First-principles data

Calculations on Zr<sub>2</sub>AlSi<sub>2</sub> in Immm, #71 with PBEsol (remark: without LO-TO splitting) yield a highest zone-center phonon of 441 cm-1. Calculations on V<sub>3</sub>Cr<sub>2</sub>W<sub>7</sub> in Immm, #71 (+1.2% biaxial strain in the (100) plane) with PBEsol (remark: without LO-TO splitting) yield a highest zone-center phonon of 312 cm-1. With HSE06, we obtain for Fe<sub>2</sub>NiPb in F-43m, #216 (remark: doubtful: the run may have ended in a false, metastable or unconverged electronic or spin state; without LO-TO splitting) a highest zone-center phonon of 177 cm-1. Calculations on half-Heusler TiIrSb (at 2 GPa) with PBEsol (remark: without LO-TO splitting) yield a highest zone-center phonon of 233 cm-1. Calculations on Cd<sub>2</sub>OSe in P3m1, #156 (at 1 GPa) with PBEsol (remark: without LO-TO splitting) yield a highest zone-center phonon of 411 cm-1. With GFN1-xTB (tight binding), we obtain for Ga<sub>3</sub>AlPAs<sub>3</sub> in R3m, #160 (+2.4% biaxial strain in the (11-20) plane) (remark: without LO-TO splitting) a highest zone-center phonon of 320 cm-1. With r²SCAN, we obtain for ScPdCuGe<sub>2</sub> in I-4m2, #119 (remark: without LO-TO splitting) a highest zone-center phonon of 302 cm-1. Calculations on W<sub>2</sub>Pt in I4/mcm, #140 (on the lattice of W2Co) with MACE-MPA-0 (machine-learned potential) (remark: without LO-TO splitting) yield a highest zone-center phonon of 374 cm-1. Calculations on AgInSe<sub>2</sub> in R-3m, #166 (+1.5% uniaxial strain along [1-100], other dimensions held) with PET-OMAD-S (machine-learned potential) (remark: without LO-TO splitting) yield a highest zone-center phonon of 154 cm-1. Experiment gives unstrained AgInSe2 (I-42d) a highest zone-centre phonon of 219 cm⁻¹ (single crystal, polarised far-infrared reflectivity at room temperature). With MACE-MPA-0 (machine-learned potential), we obtain for W<sub>3</sub>S<sub>8</sub>O in Cmmm, #65 (at 8 GPa) (remark: without LO-TO splitting) a highest zone-center phonon of 538 cm-1. With PET-OMAD-S (machine-learned potential), we obtain for Cs<sub>2</sub>AgRhCl<sub>6</sub> in P-3m1, #164 (remark: without LO-TO splitting) a highest zone-center phonon of 311 cm-1. Calculations on Be<sub>2</sub>Cd<sub>2</sub>Se<sub>3</sub>Te in Pm, #6 with SG4 (remark: without LO-TO splitting) yield a highest zone-center phonon of 489 cm-1. Calculations on HfTaSe<sub>2</sub>Te<sub>2</sub> in P2/m, #10 with rVV10 (remark: without LO-TO splitting) yield a highest zone-center phonon of 210 cm-1. Calculations on MgHgSn<sub>2</sub>P<sub>4</sub> in I-4, #82 (-0.8% uniaxial strain along [001]) with HSE06 (remark: without LO-TO splitting) yield a highest zone-center phonon of 368 cm-1. Calculations on Pt<sub>3</sub>Mg in Pm-3m, #221 with r²SCAN (remark: without LO-TO splitting) yield a highest zone-center phonon of 273 cm-1. With r²SCAN, we obtain for CaAg<sub>2</sub>GeS<sub>4</sub> in I222, #23 (+1.5% uniaxial strain along [100]) (remark: without LO-TO splitting) a highest zone-center phonon of 387 cm-1. Calculations on AgCuSb in F-43m, #216 with PBEsol (remark: without LO-TO splitting) yield a highest zone-center phonon of 184 cm-1. With r2SCAN+rVV10, we obtain for Ga2Se2Te in R-3m (+1% biaxial strain in the (0001) plane, other dimensions held) (remark: without LO-TO splitting) a highest zone-center phonon of 231 cm-1. With MACE-MPA-0 (machine-learned potential), we obtain for Pd7Ga in Fm-3m (on the lattice of Pd7Sn) (remark: without LO-TO splitting) a highest zone-center phonon of 198 cm-1. With PBEsol, we obtain for In<sub>2</sub>AsN in P4/mmm, #123 (at 8 GPa) (remark: without LO-TO splitting) a highest zone-center phonon of 292 cm-1. Calculations on InGaScP<sub>3</sub> in P6<sub>3</sub>mc, #186 with PBEsol (remark: without LO-TO splitting) yield a highest zone-center phonon of 381 cm-1. Calculations on In2Al3As4Bi in R3m with PBEsol (remark: without LO-TO splitting) yield a highest zone-center phonon of 352 cm-1. Calculations on InAl<sub>5</sub>AsSb<sub>5</sub> in P3m1, #156 (+1.5% biaxial strain in the (11-20) plane) with r²SCAN (remark: without LO-TO splitting) yield a highest zone-center phonon of 349 cm-1. Calculations on AgPbBr<sub>3</sub> in Pm, #6 (+2.4% biaxial strain in the (001) plane, other dimensions held) with r²SCAN (remark: without LO-TO splitting) yield a highest zone-center phonon of 145 cm-1.